Simulation summary

[PBE] WSSe, freestanding sheet (remark: doubtful): VBM depth below vacuum = 5.06 eV
[optB88-vdW] (100) monoclinic ordered W0.5Mo0.5Si2 surface in C2/m, film 11.7 angstroms in thickness: mean density of states in a window of roughly ±0.2 eV centred on E_F = 0.364 states/eV per atom
[PBEsol+D3(BJ)] trigonal GaIn2P3 in P3m1, substitutional lead impurity at the gallium site (Pb_Ga) (site 1 of 2), sublattice concentration 1/6 (remark: doubtful): cell spin magnetic moment = 0.109 μ_B, highest spin magnetic moment among all atomic sites = 0.012 μ_B
[PET-OMAD-S (machine-learned potential)] monoclinic Sn2CSi5 in Cm: mean atomic volume = 20.4 Å³ per atom
[r2SCAN] FeCo3 in P4/mmm, Ru substituting for Co (next to 12 Co), 1 in 24: lattice parameter a = 2.486 Å, unit cell dimension c = 7.267 Å, average distance from the dopant site to its 12 nearest neighbors = 2.528 Å, per-atom volume change ΔV/V_0 = 1.227 %
[revPBE] (001) rutile vanadium dioxide surface, film 6.8 angstroms in thickness: electron work function = 4.01 eV; vs lab value: VO2 (P21/c): work function = 4.81 eV
[PBEsol] (010) orthorhombic ordered Sc0.6Al0.4N surface in Immm, film 4.4 angstroms in thickness: calculated E_g^dir = 1.133 eV
[r²SCAN+D3(BJ)] monoclinic ordered InTe0.5Se0.25S0.25 in Cm, freestanding sheet, 1-layer: cleaving energy = 0.25 J m-2
[MACE-MPA-0 (machine-learned potential)] (110) tetragonal PdCoFe2 surface in P4/mmm, film 7.6 angstroms in thickness: surface energy per unit area = 1.83 J m-2
[MACE-MPA-0 (machine-learned potential)] monoclinic FeKSe2 in C2/c, neutral missing selenium atom (V_Se), 32 atoms per supercell, pure elements as reference (remark: doubtful: it relaxed to a cell whose proportions differ from the given one's by over 8%): E_f = 1.61 eV
[PBE] monoclinic ordered Hf0.5Zr0.25Ti0.25Si in Pm, substitutional bismuth impurity at the silicon site (Bi_Si) (site 1 of 4), sublattice concentration 1/16: mean density of states in a window of roughly ±0.4 eV centred on E_F = 0.357 states/eV per atom
[PET-OMat-S (machine-learned potential)] orthorhombic Ga4Pt in Ccce (remark: doubtful: it relaxed to a cell whose proportions differ from the given one's by over 8%): formation energy from the elements = -0.30 eV/atom
[PBEsol] rhombohedral BiSc2LaO6 in R3: G_H = 64.32 GPa, Young's modulus (Voigt–Reuss–Hill average) = 165.1 GPa, elastic stiffness c11 = 259.4 GPa, elastic stiffness c12 = 128.3 GPa
[r2SCAN] orthorhombic thallium lead iodide (TlPbI3) in Cmcm, (110) surface plane, film 13.1 angstroms in thickness: electron affinity = 3.49 eV
[PBE+D3(BJ)] monoclinic ordered Sn0.125Ge0.125Si0.75O2 in C2/m (remark: doubtful: it includes the strain energy of another functional's geometry): mixing energy relative to GeSi3O8 and SnSi3O8 in the C2/m structure = 10.72 meV/atom
[r2SCAN] monoclinic zirconium trialuminide (ZrAl3) in C2/m, substitutional tantalum impurity at the zirconium site (Ta_Zr), sublattice concentration 1/8: ΔE_sub = 1.03 eV
[PBEsol] rhombohedral ordered In1.5Ga0.5O3 in R3: mean atomic volume = 11.9 Å³ per atom
[r2SCAN] ZrOs in Pm-3m, (110) surface, 13.9 Å film: surface energy per unit area = 2.54 J m-2
[rev-vdW-DF2] 2H-molybdenum disulfide in P63/mmc, substitutional antimony impurity at the molybdenum site (Sb_Mo), dopant: Sb, 12.5% (remark: doubtful): cell spin magnetic moment = 0.081 μ_B, highest spin magnetic moment among all atomic sites = 0.019 μ_B
[LDA] (10-10) 2H-aluminum phosphide surface, film 6.7 angstroms in thickness: calculated E_g^dir = 2.152 eV; vs lab value: bulk AlP (cubic, F-43m): smallest direct gap = 3.6 eV (4.2 K, at Γ point)
[HSE06@PBE] GaTe, sheet: VBM depth below vacuum = 5.70 eV
[SevenNet-l3i5 (machine-learned potential)] TiO2 in P3121, Nb substituting for Ti, 1 in 9: ΔE_sub = 1.25 eV
[PBEsol] orthorhombic Al2InP2As in Imm2: lattice parameter a = 4.000 Å, unit-cell parameter b = 12.04 Å, unit cell dimension c = 5.663 Å
[PBE] tetragonal NbZrO4 in P-4m2, substitutional phosphorus impurity at the oxygen site (P_O) (next to 2 Nb), sublattice concentration 1/16: ΔE_sub = 4.87 eV
[PBEsol] orthorhombic Ni3Pd in Pmmm: magnetization M = 0.56 Bohr magnetons per atom; vs lab value: Ni0.75Pd0.25 (alloy, Fm-3m): saturation moment per atom = 0.59 μB
[PBEsol] Al5PAs3Sb in Cm, (010) surface, 8.1 Å film: VBM depth below vacuum = 5.35 eV
[r2SCAN] orthorhombic MoW2Si6 in Fmmm, substitutional chromium impurity at the tungsten site (Cr_W), sublattice concentration 1/6: ΔE_sub = 0.43 eV
[PBE] monoclinic VHfTe4 in P2/m, freestanding sheet, 2 ML: mean density of states in a window of roughly ±0.2 eV centred on E_F = 0.494 states/eV per atom, spin polarization near the Fermi level = 54.25 %, highest spin magnetic moment among all atomic sites = 1.449 μ_B
[PET-OMat-S (machine-learned potential)] (10-10) trigonal NbZr2N3 surface in P-3m1, film 11.1 angstroms in thickness: surface energy per unit area = 2.16 J m-2
[r2SCAN] 2H-copper gallium oxide: calculated widest gap in the density of states around E_F = 1.252 eV, calculated energy gap between occupied and unoccupied states = 1.252 eV; vs lab value: CuGaO2 (delafossite): optical gap = 3.6 eV (direct absorption edge)
[PBE] cubic ordered Mg0.5Zn0.5Rh2O4 in F-43m: m_e* = 0.59 mₑ
[PBEsol] Ti3Co2NiSi3 in Amm2: lattice parameter a = 3.668 Å, unit-cell parameter b = 10.32 Å, unit cell dimension c = 6.004 Å